First-principles data

With HSE06, we obtain for tetragonal RbSbClF$_{3}$ (I-42m, no. 121) a theoretical E$_{gap}$ of 4.7 eV.
With r²SCAN, we obtain for Na3InO2F2 (R-3m) a theoretical E$_{gap}$ of 3.3 eV.
Calculations on cubic Li$_{2}$BaPb (F-43m, no. 216) with r²SCAN yield a theoretical E$_{gap}$ of 0.3 eV.
Experimentally, BaCr2As2 (I4/mmm) has a band gap of 0 eV (ThCr2Si2 type tetragonal, metallic, no gap). Calculations on BaCr2As2 (I4/mmm) with r²SCAN yield a theoretical E$_{gap}$ of 0.0 eV.
Calculations on ZnIn2I4 (P21) with HSE06 yield a theoretical E$_{gap}$ of 3.0 eV.
Calculations on trigonal Pb$_{3}$TeI$_{3}$Cl (P-3m1, no. 164) with HSE06 yield a theoretical E$_{gap}$ of 1.8 eV.
With r²SCAN, we obtain for monoclinic FeGeS (P2$_{1}$/c, no. 14) a theoretical E$_{gap}$ of 0.5 eV.
Calculations on rhombohedral KSH (R3m, no. 160) with HSE06 yield a theoretical E$_{gap}$ of 4.5 eV.
With HSE06, we obtain for monoclinic P$_{2}$TeO$_{7}$ (P2$_{1}$/c, no. 14) a theoretical E$_{gap}$ of 5.5 eV.
Calculations on BaPdH2 (P4/mmm) with PBEsol yield a theoretical E$_{gap}$ of 0.0 eV.
Calculations on tetragonal CaZnNF (P4/nmm, no. 129) with HSE06 yield a theoretical E$_{gap}$ of 2.2 eV.
With GW (G₀W₀@r²SCAN), we obtain for Sr2AgPI2 (P63/mmc) (start: r²SCAN) a theoretical E$_{gap}$ of 1.8 eV.
With HSE06, we obtain for orthorhombic SiOS (Cmc2$_{1}$, no. 36) a theoretical E$_{gap}$ of 4.9 eV.
With HSE06, we obtain for tetragonal Bi$_{2}$ThO$_{4}$Te (P4/mmm, no. 123) a theoretical E$_{gap}$ of 0.2 eV.
Calculations on YSnSbO6 (Pna21) with HSE06 yield a theoretical E$_{gap}$ of 4.3 eV.
Calculations on Cd7Se6Cl2 (Pm) with HSE06 yield a theoretical E$_{gap}$ of 1.7 eV.
Calculations on orthorhombic BaI$_{2}$ (Pmn2$_{1}$, no. 31) with DD-RSH-CAM with spin-orbit coupling yield a theoretical E$_{gap}$ of 5.5 eV.
Calculations on tetragonal CuBO$_{2}$ (I-42d, no. 122) with HSE06 yield a theoretical E$_{gap}$ of 2.9 eV.
Calculations on orthorhombic SbOCl (Pnma, no. 62) with DD-r²SCANH with spin-orbit coupling yield a theoretical E$_{gap}$ of 4.8 eV.
With HSE06, we obtain for Cs2Rb3AgSb2 (R-3m) a theoretical E$_{gap}$ of 1.5 eV.
With G0W0 with spin-orbit coupling, we obtain for BaAu2O4 (I41/a) a theoretical E$_{gap}$ of 3.1 eV.
With r²SCAN, we obtain for rhombohedral Ti$_{4}$C (R-3m, no. 166) a theoretical E$_{gap}$ of 0.0 eV.
With DD-r²SCANH, we obtain for antifluorite K$_{2}$O a theoretical E$_{gap}$ of 4.7 eV.
With HSE06, we obtain for tetragonal SrNd$_{3}$ON$_{3}$ (P4/mmm, no. 123) (remark: 4f levels left out) a theoretical E$_{gap}$ of 0.8 eV.
With HSE06, we obtain for tetragonal Hg$_{3}$Cl$_{2}$ (I4/mmm, no. 139) a theoretical E$_{gap}$ of 2.4 eV.
With HSE06, we obtain for Tl2CdZrS4 (C2/c) a theoretical E$_{gap}$ of 1.4 eV.
With DD-r²SCANH with spin-orbit coupling, we obtain for tetragonal RhNbO$_{4}$ (I4$_{1}$md, no. 109) a theoretical E$_{gap}$ of 2.3 eV.
In the lab, BaSnO3 (Pm-3m) shows a band gap of 3.0 eV (perovskite, approximate). Calculations on cubic BaSnO$_{3}$ (Pm-3m, no. 221) with r²SCAN yield a theoretical E$_{gap}$ of 1.6 eV.
With r²SCAN, we obtain for triclinic ordered Mg$_{0.5}$Zn$_{0.5}$Se$_{2}$C$_{2}$N$_{2}$ (P1, no. 1) a theoretical E$_{gap}$ of 3.6 eV.
With r²SCAN, we obtain for rhombohedral Lu$_{3}$B$_{2}$N$_{2}$ (R-3m, no. 166) a theoretical E$_{gap}$ of 0.0 eV.
With HSE06, we obtain for rhombohedral SiI$_{3}$ (R-3, no. 148) a theoretical E$_{gap}$ of 3.8 eV.
With r²SCAN, we obtain for tetragonal SrGa$_{4}$ (I4/mmm, no. 139) a theoretical E$_{gap}$ of 0.0 eV.